Computed values

We ran PBEsol on Al6CuAgCo2 in P3m1 (at 6 GPa) and found that its volume is 14 Å³/atom.
When BiY2FeO6 in R3 is calculated with r2SCANh (remark: not the ground state), the volume is 14 Å³/atom.
When NbBaB4 in P6/mmm is calculated with PBEsol, the volume is 12 Å³/atom.
We ran MACE-MPA-0 (machine-learned potential) on Ti2Rh4Ni2B in I4/mmm and found that its volume is 13 Å³/atom.
When Ce2CuRh5B2 in I4/mmm is calculated with MACE-MPA-0 (machine-learned potential), the volume is 15 Å³/atom.
We ran r2SCAN on CaSrNaKI6 in R3 (+2% uniaxial strain along [11-20]) and found that its volume is 44 Å³/atom.
We ran PET-OMAD-S (machine-learned potential) on SnGa6Pd8Ge in R3 (+0.5% biaxial strain in the (0001) plane) and found that its volume is 15 Å³/atom.
When Pt4ZrS7Se3 in P3m1 (-0.8% biaxial strain in the (0001) plane) is calculated with r2SCAN+rVV10, the volume is 20 Å³/atom.
When Li2SiTeO6 in R3 is calculated with r2SCAN, the volume is 10 Å³/atom.
We ran PET-OMat-S (machine-learned potential) on CoMnV6 in Cmmm (+0.75% biaxial strain in the (010) plane) and found that its volume is 13 Å³/atom.
We ran r2SCAN+rVV10 on Zn4Hg3CdSe8 in P3m1 and found that its volume is 26 Å³/atom.
We ran PBEsol on MnCoZrSi2 in I-4m2 and found that its volume is 14 Å³/atom.
We ran PET-OMat-S (machine-learned potential) on Al5Ga3As3Sb5 in R3m and found that its volume is 28 Å³/atom.
When Y4Hf3 in I4/mmm (+3% biaxial strain in the (001) plane) is calculated with PET-OMat-S (machine-learned potential), the volume is 28 Å³/atom.
We ran PBEsol on Sr5Bi2OTe in P4/mmm and found that its volume is 32 Å³/atom.
We ran rigid-ion Morse (force field) on Ruddlesden-Popper strontium orthostannate in I4/mmm (-3% uniaxial strain along [110]) and found that its volume is 15 Å³/atom.
We ran HSE06 on C3H9Br2IS in C2/c (at 2 GPa) and found that its volume is 14 Å³/atom. Experimentally, C3H9Br2IS (C2/c) at ambient pressure has a volume of 15.46 Å³/atom (293 K, diffraction).
We ran PBEsol on Pb3NiN2O in P4/mmm and found that its volume is 17 Å³/atom.
We ran r2SCAN on AlCo2Mn in Pm-3m and found that its volume is 12 Å³/atom.
We ran r2SCAN+D3(BJ)-ATM on ordered ZrI2.5Br0.5 in Amm2 and found that its volume is 38 Å³/atom.
We ran r2SCAN+D3(BJ) on C10H16N2O2 in P-1 and found that its volume is 8 Å³/atom. In experiments on C10H16N2O2 (P-1), the volume is 8.25 Å³/atom (150 K, diffraction).
We ran r2SCAN on cobalt digermanide in P42/mnm and found that its volume is 17 Å³/atom.
When Sn2CuPd2Au in P3m1 (+1% uniaxial strain along [1-100]) is calculated with PET-OMat-S (machine-learned potential), the volume is 18 Å³/atom.
When FePdPt2Ni4 in P-4m2 (at 3 GPa) is calculated with PBEsol, the volume is 12 Å³/atom.
When Pb3Zn3SeTe5 in P2/m is calculated with r2SCAN, the volume is 28 Å³/atom.
We ran r2SCAN on MoWSi3C5 in R3m (-3% biaxial strain in the (0001) plane) and found that its volume is 11 Å³/atom.
When CdGa4Bi4Se in R3m (at 6 GPa) is calculated with MS-PBEl, the volume is 28 Å³/atom.
When Y2C3N6 in C2/m is calculated with PET-MAD-S 1.6 (machine-learned potential), the volume is 13 Å³/atom.
When InHf2Ge in P4/mmm is calculated with PET-OMat-S (machine-learned potential), the volume is 20 Å³/atom.
When Al2Si2O7 in P21/c is calculated with r2SCAN, the volume is 10 Å³/atom.
We ran PBEsol on FeHgC4N4S4 in I-4 and found that its volume is 20 Å³/atom.
When CuAgGeS3 in Cm (-1.5% biaxial strain in the (001) plane) is calculated with PBEsol, the volume is 19 Å³/atom.